* barium disilicide (P4_2/nmc): LAK volume 37.8 Å³ per atom; vs expt.: BaSi2 (P-3m1): volume = 25.20 Å³/atom (diffraction)
* magnesium orthosilicate (P-42_1m): r2SCAN volume 13.0 Å³ per atom; vs expt.: Mg2SiO4 (Pnma): volume = 10.37 Å³/atom (diffraction)
* La2PdGe2 (I4_1md): PBEsol volume 23.8 Å³ per atom
* ThIrCu(001) slab (Pnma): r2SCAN surface energy 1.46 J/m²